Calculated properties

| crystal | symmetry | case | theory | remark | result | experimental value |
|---|---|---|---|---|---|---|
| tetragonal Ba3SiO5 | I4/mcm, #140 | - | GW (G0W0 from r²SCAN) | - | calculated width of the largest electronic gap close to EF 5.072 eV; calculated HOMO-LUMO energy gap ΔEHL 5.072 eV | - |
| rhombohedral Al3Ga4P4As3 | R3m, #160 | neutral point defect V_Al (site 1 of 3), cell size N_atoms = 42 | r2SCAN | - | calculated width of the largest electronic gap close to EF 1.523 eV; calculated HOMO-LUMO energy gap ΔEHL 0.000 eV | - |
| α-GaCuO2 | - | point defect Na_Ga, doped with 7.69% sodium | r2SCAN | - | calculated width of the largest electronic gap close to EF 1.329 eV; calculated HOMO-LUMO energy gap ΔEHL 0.000 eV | undoped GaCuO2 (R-3m): band gap 2.55 eV (powder, optical absorption) |
| monoclinic Ga6PAs4Sb | Cm, #8 | - | r²SCAN+rVV10 | - | calculated width of the largest electronic gap close to EF 0.526 eV; calculated HOMO-LUMO energy gap ΔEHL 0.526 eV | - |
| orthorhombic AuRb4Br3 | Cmmm, #65 | neutral point defect V_Rb (next to 1 Au and 5 Br), cell size N_atoms = 32 | RS-DDH | - | calculated width of the largest electronic gap close to EF 3.588 eV; calculated HOMO-LUMO energy gap ΔEHL 1.080 eV; net μ_spin per cell 1 μ_B; maximum local spin moment 0.518 μ_B | - |
| ilmenite-type MgGeO3 | R-3, #148 | point defect W_Ge, 1-in-8 replacement | HSE06 | - | calculated width of the largest electronic gap close to EF 3.460 eV; calculated HOMO-LUMO energy gap ΔEHL 1.736 eV; net μ_spin per cell 2 μ_B; maximum local spin moment 1.536 μ_B | undoped MgGeO3 (Pbca): optical gap 5.68 eV (polycrystal, 295 K, diffuse reflectance) |
| cubic In2Si2O7 | Fd-3m, #227 | point defect Re_In, 1-in-8 replacement | B1WC | - | calculated width of the largest electronic gap close to EF 2.167 eV; calculated HOMO-LUMO energy gap ΔEHL 1.281 eV; net μ_spin per cell 0.000 μ_B; maximum local spin moment 0.000 μ_B | - |
| GeSe2 | I-42d | - | r²SCAN+D3(BJ) | - | calculated width of the largest electronic gap close to EF 1.850 eV; calculated HOMO-LUMO energy gap ΔEHL 1.850 eV | GeSe2 (amorphous): optical gap 2.1 eV (298 K) |
| rhombohedral NiMnCa3O6 | R-3c, #167 | - | HSE06 | not the ground state | calculated width of the largest electronic gap close to EF 4.134 eV; calculated HOMO-LUMO energy gap ΔEHL 4.134 eV; maximum local spin moment 2.717 μ_B | ordered moment 2.2 μB (for Mn, neutron powder diffraction) |
| monoclinic ThCaRb2Se4 | P2/m, #10 | point defect Gd_Th, 1-in-4 replacement | HSE06 | - | calculated width of the largest electronic gap close to EF 2.664 eV; calculated HOMO-LUMO energy gap ΔEHL 0.000 eV; net μ_spin per cell 6 μ_B; maximum local spin moment 6.877 μ_B | - |
| AlRhCl6 | - | point defect Pt_Rh in a sheet, 1-in-4 replacement | HSEsol | - | calculated width of the largest electronic gap close to EF 2.045 eV; calculated HOMO-LUMO energy gap ΔEHL 2.045 eV; net μ_spin per cell 1 μ_B; maximum local spin moment 0.547 μ_B | - |
| rhombohedral TaCr3Ag2S8 | R-3m, #166 | neutral point defect V_S (next to 1 Ag and 3 Cr), cell size N_atoms = 28 | HSE06 | - | calculated width of the largest electronic gap close to EF 1.005 eV; calculated HOMO-LUMO energy gap ΔEHL 1.005 eV; net μ_spin per cell 18 μ_B; maximum local spin moment 3.126 μ_B | - |
| tetragonal MgCa3O4 | P4/mmm, #123 | - | LDA | - | calculated width of the largest electronic gap close to EF 3.652 eV; calculated HOMO-LUMO energy gap ΔEHL 3.652 eV | - |
| α-Cs3Sb2Cl9 | P-3m1 | - | HSE06 | - | calculated width of the largest electronic gap close to EF 2.992 eV; calculated HOMO-LUMO energy gap ΔEHL 2.992 eV | optical gap 2.86 eV (295 K, UV-vis absorption) |
| monoclinic Al2Te2ClI | Cm, #8 | neutral point defect V_Cl, cell size N_atoms = 36 | LDA | doubtful | calculated width of the largest electronic gap close to EF 0.821 eV | - |
| tetragonal VK3O8 | I-42m, #121 | point defect Ti_V, 1-in-4 replacement | r²SCAN+rVV10 | - | calculated width of the largest electronic gap close to EF 1.731 eV; calculated HOMO-LUMO energy gap ΔEHL 0.068 eV | - |
| rhombohedral TaLaCa2O6 | R-3, #148 | - | HSE06 | - | calculated width of the largest electronic gap close to EF 5.374 eV; calculated HOMO-LUMO energy gap ΔEHL 5.374 eV | - |
| monoclinic Al5GaAs4Sb2 | P2, #3 | - | r2SCAN | - | calculated width of the largest electronic gap close to EF 1.130 eV; calculated HOMO-LUMO energy gap ΔEHL 1.130 eV | - |
| tetragonal Zn2GeSiP4 | I-4, #82 | point defect Sn_Si, 1-in-4 replacement | DD-PBE0 | - | calculated width of the largest electronic gap close to EF 1.658 eV; calculated HOMO-LUMO energy gap ΔEHL 1.658 eV | - |
| monoclinic Al3GaPSb3 | Pm, #6 | point defect In_Al (site 1 of 3), 1-in-12 replacement | r²SCAN+rVV10+SOC | - | calculated width of the largest electronic gap close to EF 0.552 eV; calculated HOMO-LUMO energy gap ΔEHL 0.552 eV | - |
| trigonal V2FeAg2RbO8 | P-3, #147 | neutral point defect Fe_i, cell size N_atoms = 42 | PBEsol | not the ground state; doubtful | calculated width of the largest electronic gap close to EF 0.577 eV | - |
| trigonal TiBaAs2O8 | P-3, #147 | neutral point defect Ti_i, cell size N_atoms = 36 | HSE06 | - | calculated width of the largest electronic gap close to EF 3.050 eV; calculated HOMO-LUMO energy gap ΔEHL 3.050 eV | - |
| Y3NO3 | R-3m | - | TASK | - | calculated width of the largest electronic gap close to EF 3.437 eV; calculated HOMO-LUMO energy gap ΔEHL 3.437 eV | - |
| monoclinic Zn4Cd2SSe5 | Cm, #8 | - | TPSSh | - | calculated width of the largest electronic gap close to EF 1.797 eV; calculated HOMO-LUMO energy gap ΔEHL 1.797 eV | - |